Computed values

W$_{2}$CoIr$_{3}$ (space group R$\bar{3}$m, #166) by DFT-PBEsol (remark: not the ground state) → mean atomic volume 14 Å3/atom
InAl$_{3}$AsP$_{3}$ (space group Cm, #8) by DFT-PBEsol → mean atomic volume 22 Å3/atom
MgCdZn$_{2}$Sn$_{2}$O$_{8}$ (space group Pm, #6) by DFT-PBE → energy of mixing ΔE$_{mix}$ (reference states: CdZnSnO$_{4}$ and MgZnSnO$_{4}$, both in space group Pmc21) 3.273 meV/atom
cubic Li$_{2}$S by WC → calculated E$_{g}$ 3.3 eV
Co2Ni3Cu2 (space group R3m), (11-20) surface, 5.0 Å film by DFT-PBE → D(E) averaged from about 0.2 eV below to about 0.2 eV above E$_{F}$ 1.265 states/eV per atom, spin polarization near the Fermi level -70.47 %, maximum local spin moment 1.939 μ_B
simple cubic Ge (space group Pm-3m), neutral B interstitial, 32-atom cell by DFT (LDA) → D(E) averaged from about 0.4 eV below to about 0.4 eV above E$_{F}$ 0.428 states/eV per atom
chalcopyrite MgSiP$_{2}$, (110) facet, 12.2 Å thick by DFT-PBEsol → calculated minimum direct energy gap 1.143 eV; vs expt.: bulk MgSiP2 (I-42d): band gap 2.2 eV
Sr5Ta2Nb2O15 (space group P-3m1) by SevenNet-l3i5+D3(BJ) (machine-learned potential) → G$_{Hill}$ 47.72 GPa, aggregate Young's modulus Y (VRH) 127.0 GPa, elastic stiffness constant C$_{11}$ 229.9 GPa, elastic stiffness constant C$_{12}$ 86.61 GPa, elastic stiffness constant C$_{13}$ 77.62 GPa, elastic stiffness constant C$_{33}$ 188.3 GPa
LuReNiAl (space group F$\bar{4}$3m, #216), (110) facet, 6.7 Å thick by DFT-PBEsol → surface formation energy 1.7 J/m2
Na2TaNbO6 (space group R-3), (11-20) surface, 8.2 Å film by DFT-PBE (remark: doubtful: it includes the strain energy of another functional's geometry) → surface formation energy 1.0 J/m2
monoclinic As2Se3 (space group P21/c), sheet, 2 layers by r2SCAN+rVV10 → ionization energy 5.6 eV
ScAlO$_{3}$ (space group R3c, #161), neutral oxygen vacancy, 40-atom supercell by HSE06+D3(BJ) → calculated widest band gap in the vicinity of the Fermi level 3.251 eV, calculated HOMO-LUMO gap 3.065 eV
Cs$_{2}$HF (space group R$\bar{3}$m, #166), (11$\bar{2}$0) facet, 8.6 Å thick by DFT-PBE → ionization energy 3.1 eV
Ga$_{5}$AlP$_{6}$ (space group Pm, #6), neutral gallium self-interstitial, 24-atom supercell by DFT-PBEsol → calculated HOMO-LUMO gap 0.000 eV
zircon-type YAsO$_{4}$ by rSCAN → calculated E$_{g}$ 4.6 eV
RuAl (space group P4/mmm, #123), indium-for-aluminum substitution, -2.4% (001) epitaxial strain, dopant fraction 1/16 by DFT-PBE → D(E) averaged from about 0.4 eV below to about 0.4 eV above E$_{F}$ 0.713 states/eV per atom
In$_{2}$Al$_{3}$As$_{4}$Sb (space group Cm, #8) by DFT-r2SCAN → average nearest-neighbor distance around Al (CN = 4) 2.519 Å
CoPtGeSi (space group Pmn2$_{1}$, #31), (100) facet, 5.2 Å thick by DFT-PBEsol → surface formation energy 1.9 J/m2
WRuO$_{4}$ (space group Cmmm, #65) by PET-MAD-S 1.6 (machine-learned potential) (remark: without LO-TO splitting) → highest optical phonon frequency at Γ 721 1/cm
SrNi$_{2}$Ge$_{2}$ (space group I4/mmm, #139), (100) facet, 4.1 Å thick by DFT-PBE (remark: doubtful: it includes the strain energy of another functional's geometry) → surface formation energy 0.9 J/m2
NiCu, slab cut parallel to the (11$\bar{2}$0) plane, parent-cubic {110} orientation, thickness of about 7 Å, with replacement of the outermost copper by platinum by DFT (LDA) → calculated E$_{g}$ 0.0 eV
cristobalite-like GeSe$_{2}$ (space group I$\bar{4}$2d, #122), (110) facet, 6.1 Å thick by optB86b-vdW → ionization energy 5.8 eV
cubic spinel CdIn$_{2}$O$_{4}$ by DFT-PBEsol → ω$_{max}$(Γ) of the simulation cell 584.0 1/cm
Al$_{2}$InGa$_{3}$Sb$_{6}$ (space group P31m, #157) by DFT-HSE06 → calculated minimum direct energy gap 0.652 eV
TaWO$_{4}$ (space group Cmmm, #65), (010) facet, 14.2 Å thick by DFT-PBE → electron work function 4.9 eV
As2Sb2Se3Te3 (space group Cm), sheet, 1 layer by DFT (LDA) → energy of cleavage 0.5 J/m2
zinc-blende SiGe by DFT-PBE → ω$_{max}$(Γ) of the simulation cell 402.2 1/cm
PbSe, slab cut parallel to the (001) plane, ~9 Å thick by DFT-HSE06 → calculated minimum direct energy gap 1.338 eV
PdPtCd$_{4}$Zn$_{2}$ (space group Pmm2, #25), neutral palladium on the zinc site (next to 8 Cd, 2 Pt and 2 Zn), 32-atom supercell by DFT-PBE → mean outward NN displacement Δr around the defect -0.015 Å, maximum host-atom displacement 0.139 Å
Hf$_{4}$ZrCN$_{4}$ (space group R3m, #160) by DFT-PBE → ΔH$_{f}$ -1.6 eV per atom
AuAl (space group P2$_{1}$/m, #11) by DFT-PBE → ΔH$_{f}$ -0.4 eV per atom; vs expt.: AuAl (β): formation enthalpy -77.4 kJ/mol
Sn2SSeTe2 (space group P3m1), Cl_Te (site 1 of 2), 1 out of 8 by PBE+D3(BJ) → D(E) averaged from about 0.4 eV below to about 0.4 eV above E$_{F}$ 0.343 states/eV per atom